{"formula": "Zn4Mg4S7Se", "sg": "Pm", "case": "V_Zn^0 (site 4 of 4), 32-atom simulation cell, with respect to the elemental phases", "xc": "SCAN+rVV10", "remark": "doubtful: it includes the strain energy of another functional's geometry", "energy of formation [eV]": 4.24}
{"formula": "Ni2ZrSi2", "sg": "I4/mmm", "case": "Ge_Ni, on 1 of 10 sublattice sites", "xc": "mBEEF", "electronic DOS in a window of about ±0.4 eV centered on the Fermi energy [states/eV per atom]": 0.422}
{"formula": "C11b MoGe2", "case": "Hf_Mo, on 1 of 16 sublattice sites", "xc": "r²SCAN+SOC", "remark": "doubtful: it includes the strain energy of another functional's geometry", "substitutional energy [eV]": -0.06}
{"formula": "AmOCl", "sg": "P4/nmm", "experiment": "volume = 18.08 Å³/atom (diffraction)", "xc": "PBEsol", "atomic volume [Å3/atom]": 17.3}
{"formula": "Ru2TiTa", "sg": "P4/mmm", "xc": "RPA@r²SCAN", "mixing enthalpy with respect to Pm-3m TiRu and Pm-3m TaRu [meV/atom]": -35.17}
{"formula": "PdBaS2", "sg": "Cmcm", "case": "Sb_S, on 1 of 16 sublattice sites", "xc": "r2SCAN", "unit-cell parameter a [Å]": 6.835, "b lattice parameter [Å]": 10.81, "lattice constant c [Å]": 5.692, "avg. dopant–NN distance (2 neighbors) [Å]": 2.551, "change in cell volume per atom [%]": 1.845}
{"formula": "Ge2Te3", "sg": "P-31m", "case": "nanosheet, 1-layer-thick film", "xc": "LDA", "E_vac − E_F [eV]": 5.25}
{"formula": "Zn2AuNi3", "sg": "P4/mmm", "xc": "r2SCAN", "atomic volume [Å3/atom]": 12.4}
{"formula": "GaNiRuV", "sg": "I-4m2", "case": "(100) surface plane, film thickness 7.6 Å", "xc": "r²SCAN+rVV10", "electronic DOS in a window of about ±0.2 eV centered on the Fermi energy [states/eV per atom]": 0.724}
{"formula": "cubic Laves phase Cr2Nb", "case": "Bi_Cr, on 1 of 16 sublattice sites", "xc": "r2SCAN", "unit-cell parameter a [Å]": 7.000, "avg. dopant–NN distance (6 neighbors) [Å]": 2.663, "change in cell volume per atom [%]": 3.763}
{"formula": "RuNi4Al5", "sg": "P4/mmm", "case": "Pb substituting for Al (site 3 of 3), 1 in 20", "xc": "PBEsol", "substitutional energy [eV]": 2.82}
{"formula": "CoAsO4", "sg": "C2/m", "xc": "r²SCAN+D3(BJ)", "formation energy from the elements [eV atom⁻¹]": -1.28}